DFT results

| Crystal | Space group | System | Theory | Result | measured |
|---|---|---|---|---|---|
| SrSe | Fm-3m | on the lattice of CaSe | WC | calculated band gap 1.59 eV | unstrained SrSe (NaCl type, Fm-3m): optical gap = 3.73 eV (300 K, absorption edge) |
| LiScS2 | R-3m | +1.5% uniaxial strain along [1-100] | GGA-PBEsol | bulk modulus 58 GPa | - |
| B1 lead telluride | - | external pressure of 3 GPa | GGA-PBEsol | lattice constant a 6.318 Å; density 8.817 g/cm³; mean distance to the nearest neighbour 3.159 Å; shortest distance from Pb to its first shell of neighbours 3.159 Å; longest distance from Pb to its first shell of neighbours 3.159 Å; change in volume -5.671 % | PbTe (Fm-3m) at ambient pressure: density = 8.16 g/cm³ (given as specific gravity); PbTe (cubic, Fm-3m) at ambient pressure: a = 6.46 Å (298 K) |
| HgZnSeTe | R3m | - | PET-OMAD-S (machine-learned potential) | shear modulus (Hill average) 15.99 GPa; Young's modulus (Hill average) 43.11 GPa; elastic constant C11 68.06 GPa; elastic constant C12 32.94 GPa; elastic constant C13 34.43 GPa; elastic constant C33 89.64 GPa | - |
| NiAgCu2 | I4/mmm | - | PW91 | mean Fermi velocity 5.860 10⁵ m/s | - |
| ordered In₀.₅Al₀.₅P | P3m1 | (0001) biaxial strain, ε = +0.8% | PBEsol on HSE06 bands + SOC | electron mobility at 300 K (mean over directions) 128.9 cm²/(V s); electron mobility at 300 K (in the strained plane, on average) 137.3 cm²/(V s); electron mobility at 300 K (normal to the strained plane) 112.2 cm²/(V s); hole mobility at 300 K (mean over directions) 135.9 cm²/(V s); hole mobility at 300 K (in the strained plane, on average) 166.2 cm²/(V s); hole mobility at 300 K (normal to the strained plane) 75.32 cm²/(V s) | In0.5Al0.5P (alloy, F-43m): electron mobility = 400 cm²/(V s) (1e+17 carriers per cm³, 300 K, n-type, Se-doped) |
| InTe | Fm-3m | at 4 GPa | GGA-PBEsol | electron-phonon coupling constant λ 0.497; electrons' mean free path at 300 K 9.286 nm | InTe (Fm-3m) at ambient pressure: electron–phonon coupling constant = 0.78 (polycrystal, by McMillan's formula, McMillan equation from Tc and calorimetric Debye temperature) |
| B2 ScAg | Pm3̄m | - | GGA-PBEsol | density 6.560 g/cm³; mean distance to the nearest neighbour 2.929 Å; lattice constant a 3.382 Å; mean distance from the Ag site to its 8 nearest neighbours 2.929 Å | a = 3.412 Å (diffraction) |
| fluorite-type lanthanum dihydride | - | +1% biaxial strain in (001), no Poisson relaxation | GGA-PBE | density of states within about 0.2 eV of the Fermi level 0.333 states/eV per atom; mean Fermi velocity 4.899 10⁵ m/s; energy relative to the unstrained cell 1.132 meV/atom; mean in-plane stress, positive in tension 1.354 GPa | - |
| face-centered cubic platinum | - | - | GFN1-xTB (tight binding) | volume 17.3 Å³/atom | volume = 15.08 Å³/atom (diffraction) |
| defect chalcopyrite zinc gallium selenide | - | - | PET-OMAD-S (machine-learned potential) | elastic constant C44 37.34 GPa; Poisson's ratio (Hill average) 0.230; longitudinal speed of sound in a polycrystal 3.820 km/s; transverse speed of sound in a polycrystal 2.264 km/s; elastic Debye temperature 260.6 K | - |
| hcp Sn | P63/mmc | - | PET-OMat-S (machine-learned potential) | volume 27.8 Å³/atom | Sn (I41/amd): volume = 27.06 Å³/atom (298 K, diffraction) |